DFT results

At the HSE06 level, AlAsSSe3 (space group P1) (+0.8% uniaxial strain along [010]) shows a calculated direct band gap of 2.146 eV, a strain energy Es of 0.110 meV/atom and a uniaxial stress (+ tensile, − compressive) of 0.164 GPa. At the TASK level, C10H3Br2Cl2IN2 (space group P1) (at 1 GPa) shows a calculated electronic band gap of 3.57 eV. At the LDA level, lithium niobate-type zinc metagermanate (at 3 GPa) shows an atomic volume of 9.3 Å³ per atom. At the optB88-vdW level, C6H7N3O3 (space group P21/c) (+1.6% biaxial strain in the (001) plane) (remark: doubtful) shows a conduction-band effective mass of 5.78 m_0. At the HSE06 level, La2AlGaO6 (space group R-3) shows a photon energy at which the absorption coefficient reaches 10 μm⁻¹ of 6.981 eV, an optical reflectance for 589 nm light of 11.16 %, a refractive index n (λ = 589 nm) of 2.003, an absorption index k at 589 nm of 0.000, a refractive index n (λ = 193 nm) of 2.475 and an absorption index k at 193 nm of 0.029. According to r²SCAN+D3(BJ), Sn3PtS8 (space group P-3m1) has a calculated density of 5.121 g cm⁻³, a mean distance to the closest neighbouring atom of 2.521 Å, a unit-cell parameter a of 3.627 Å and a mean distance d_avg of the 6 nearest atoms from the Sn site of 2.560 Å. At the LDA level, MgScTa (space group I4mm) shows a mean density of states in a window of roughly ±0.2 eV centred on EF of 0.593 states/eV per atom and an avg. Fermi velocity vF of 2.921 10⁵ m/s. At the optB88-vdW level, Nb2 Re1 S4 Se2 (space group P3m1) (remark: doubtful: it includes the strain energy of another functional's geometry) shows a formation energy of -0.92 eV/atom. At the HSE06 level, Mo1 Si2 Ti2 (space group P4/mbm) shows a calculated electronic band gap of 0.00 eV. At the HSE06 level, Mg1 Pb3 S6 Sn2 (space group C2/m) shows a calculated direct band gap of 0.585 eV and a directionally averaged hole effective mass (harmonic mean) of 0.142 m_0. According to r2SCAN, Bi1 In2 Ir1 O8 (space group Cmmm) (-1.6% biaxial strain in the (001) plane) has a distance from indium to the furthest atom in its first coordination sphere of 2.152 Å and a strain perpendicular to the (001) plane of 1.106 %. At the LDA level, Ba1 Ga2 Sr1 (space group P21/m) shows a calculated electronic band gap of 0.00 eV. According to PBEsol, Ni1 Si2 Zn1 Zr1 (space group I-4m2) has a c33 of 257.2 GPa, a c44 of 74.64 GPa, a Poisson's ratio νH in the Hill approximation of 0.299, a longitudinal wave speed cL in a polycrystal of 6.329 km/s, a vt (polycrystal) of 3.391 km/s and a Debye characteristic temperature from elastic data of 466.4 K. At the LAK level, MnNF (space group Pmn21) (at 4 GPa) shows a net magnetization of 0.00 μ_B/atom. According to r2SCAN, Ag1 S8 Sc5 (space group F-43m) (+1% biaxial strain in the (111) plane) has a calculated electronic band gap of 1.68 eV. At the HSE03 level, Ge2 Hf3 (space group P4/mbm) (at 2.5 GPa) shows an atomic volume of 18.6 Å³ per atom. At the rev-vdW-DF2 level, Cl2 Ge2 O2 Zn1 (space group C2/m) shows a formation energy of -1.27 eV/atom. At the WC level, Cu2ZnSi2 (space group C2/m) (on the lattice of Ag2ZnSi2) shows a mean density of states in a window of roughly ±0.2 eV centred on EF of 0.437 states/eV per atom. According to PBEsol, Cs3 O4 Re1 (space group Imm2) (remark: doubtful) has a conduction-band effective mass of 1.69 m_0. According to r²SCAN+D3(BJ), S4 Te2 Ti3 (space group P-3m1) (on the lattice of Hf3S4Te2) has a mean distance to the closest neighbouring atom of 2.543 Å and a mean radius of the first coordination shell around the titanium site of 2.468 Å. According to vdW-DF-cx, InGa3PSb3 (space group Amm2) (+3% biaxial strain in the (100) plane, other dimensions held) has a calculated electronic band gap of 0.00 eV. At the r2SCAN level, Hf3ZrP4O2 (space group Amm2) shows an atomic volume of 25.8 Å³ per atom. At the PET-OMat-S (machine-learned potential) level, Co1 Cu1 Sr1 Zn1 (space group R3m) (remark: doubtful: the cell is unstable against strain in DFT) shows a Voigt–Reuss–Hill shear modulus of 25.09 GPa, a VRH Young's modulus of 65.30 GPa, a c11 of 133.6 GPa, a c12 of 59.03 GPa, a c13 of 14.94 GPa and a c33 of 80.28 GPa. According to PBEsol, Ba1 Cu1 Te2 (space group P4/nmm) has a c33 of 67.88 GPa, a c44 of 13.22 GPa, a Poisson's ratio νH in the Hill approximation of 0.323, a longitudinal wave speed cL in a polycrystal of 3.121 km/s, a vt (polycrystal) of 1.597 km/s and a Debye characteristic temperature from elastic data of 172.6 K. According to SevenNet-0 (machine-learned potential), Mg2AgO6I (space group R3) (R3 order with 62% unlike pairs) has an E_rel (reference: R3 ordering, 100% unlike pairs) of 88.37 meV/atom. At the PBEsol level, Ag3 Cu1 Sn2 (space group Amm2) shows an atomic volume of 18.2 Å³ per atom. At the PBE+U level, Ba5 Cr2 O14 V3 (space group P1) shows a largest single-site spin moment (m_max) of 1.990 μ_B. According to r2SCAN, SrSiOSe2 (space group P212121) has an atomic volume of 23.7 Å³ per atom. At the AM05+U+SOC level, Ca1 Mn1 Sb2 (space group P4/nmm) shows a largest single-site spin moment (m_max) of 4.404 μ_B and a magnitude of the largest atomic orbital magnetic moment of 0.019 μ_B. At the PET-OMAD-S (machine-learned potential) level, Hf1 Rh5 (space group Cmmm) shows an atomic volume of 14.3 Å³ per atom. At the GLLB-SC level, C1 Cu1 N1 S1 (space group P63mc) (+1.12% shear strain between [0001] and [11-20]) shows a calculated direct band gap of 4.097 eV. In experiments on C1 Cu1 N1 S1 (rhombohedral beta-C1 Cu1 N1 S1, R3m), the smallest direct gap is 3.84 eV (film, UV-vis absorption). At the r2SCAN level, Ga1 Na1 Te2 (space group P-4m2) (+1% biaxial strain in the (001) plane) shows a median of the energy distribution of optical transitions of 4.587 eV, a strain energy Es of 1.042 meV/atom and an average in-plane stress (σxx + σyy)/2 (tensile > 0) of 0.532 GPa.